We ran r²SCAN+rVV10 on C5H4CuO4 (P4_12_12, no. 92) and found that its occupation n_3d per Cu atom is 9.2, its normalized first moment of the occupied Cu 3d projected density of states about the VBM is -2.07 eV, its occupation n_1s per H atom is 0.7, its normalized first moment of the occupied H 1s projected density of states about the VBM is -6.20 eV, its occupation n_2p per C atom is 2.4 and its normalized first moment of the occupied C 2p projected density of states about the VBM is -5.22 eV.
When FeCr2SeS3 (Cm) is calculated with DFT-r2SCAN, the net magnetization is 0.29 μB/atom.
We ran DFT-r2SCAN on Sr2MgGa3Al4 (P-4m2, no. 115) and found that its ω_p is 3.62 eV, its v_F,rms is 7.41 ×10⁵ m/s, its ρλ is 29.6 ×10⁻¹⁶ Ω m², its smallest intraband plasma frequency is 1.48 eV, its largest principal plasma frequency is 4.30 eV and its ρλ along the most favorable axis is 21.3 ×10⁻¹⁶ Ω m².
We ran DFT-r2SCAN on CaNiRu (Imma, no. 74) and found that its V_zz(Ca) is -1.34 ×10²¹ V/m², its η_Q(Ca) is 0.30, its Ca quadrupolar coupling constant C_Q (absolute value) is 1.33 MHz, its highest ν_NQR(Ca) is 0.282 MHz, its V_zz(Ni) is -4.23 ×10²¹ V/m² and its η_Q(Ni) is 0.70.
When K2Ag2BaCl6 (C2/m, no. 12) is calculated with r²SCAN+rVV10, the cell volume per atom is 30.9 Å³/atom.
We ran DFT-r2SCAN on AgPtRhO4 (Imma, no. 74) and found that its average net Bader charge per Ag atom is 0.73 e, its average net Bader charge per Pt atom is 1.53 e, its average net Bader charge per Rh atom is 1.36 e and its average net Bader charge per O atom is -0.90 e.
We ran DFT-r2SCAN on Au2AgGa (P21/c) and found that its V_zz(Ag) is 1.32 ×10²¹ V/m², its η_Q(Ag) is 0.94, its V_zz(Ga) is 5.89 ×10²¹ V/m², its η_Q(Ga) is 0.32, its Ga quadrupolar coupling constant C_Q (absolute value) is 24.3 MHz and its highest ν_NQR(Ga) is 12.4 MHz.
When Rb2LiNiF6 (I4/mmm, no. 139) is calculated with DFT-HSE06, the maximum absolute local magnetic moment on Ni (atomic-sphere integration) is 0.86 μ_B.
When A-site-ordered perovskite LuCu3Fe4O12 is calculated with r²SCAN+U, the cell volume per atom is 9.9 Å³/atom. When it is measured, the volume is 9.74 Å³/atom (300 K, diffraction).
When EuLu2Se4 (Pnma, no. 62) is calculated with r²SCAN+rVV10 shifted to the HSE06 gap, the index of refraction for a-polarized light (589 nm) is 2.66, the refractive index along the b axis at 589 nm is 2.50 and the n (E ∥ c, λ = 589 nm) is 2.59.
When Ru-99 Mossbauer data on ScMgRu4Ga2 (P4/mmm, no. 123) is calculated with DFT-r2SCAN, the Ru Mössbauer isomer shift with respect to ruthenium metal is -0.49 mm/s, the electric quadrupole interaction parameter eQV_zz for ruthenium is -0.16 mm/s, the V_zz(Ru) is -2.05 ×10²¹ V/m² and the η_Q(Ru) is 0.58.
We ran DFT-r2SCAN on Co12Pt17 (I-43m, no. 217) and found that its density of states at the Fermi level is 0.71 per eV per atom.
When Ca(NH3)2(BH4)2 (Pbcn, no. 60) is calculated with r²SCAN+rVV10 shifted to the HSE06 gap, the long-wavelength refractive index is 1.59, the high-frequency dielectric constant is 2.52, the 589 nm refractive index is 1.60, the birefringence Δn at long wavelengths is 0.014, the birefringence (λ = 589 nm) is 0.015 and the Abbe number is 52.
We ran DFT-r2SCAN on Zr2AgAl (Pmmm, no. 47) and found that its L* is 78, its colour parameter a* is 0.00, its CIELAB b* is 4 and its metric chroma C*_ab is 4.
We ran DFT-r2SCAN on NASICON-type PbTi4(PO4)6 and found that its d_NN(P–O) is 1.53 Å, its d_NN(Ti–O) is 1.88 Å and its d_NN(Pb–O) is 2.58 Å.
We ran DFT-HSE06 on KYS2 (R-3m) and found that its calculated minimum vertical gap between the valence and conduction bands is 4.06 eV and its calculated band gap including spin-orbit coupling is 3.24 eV. Experiment gives KYS2 (R-3m) a band gap of 4.01 eV (doped, band edge in photoluminescence excitation).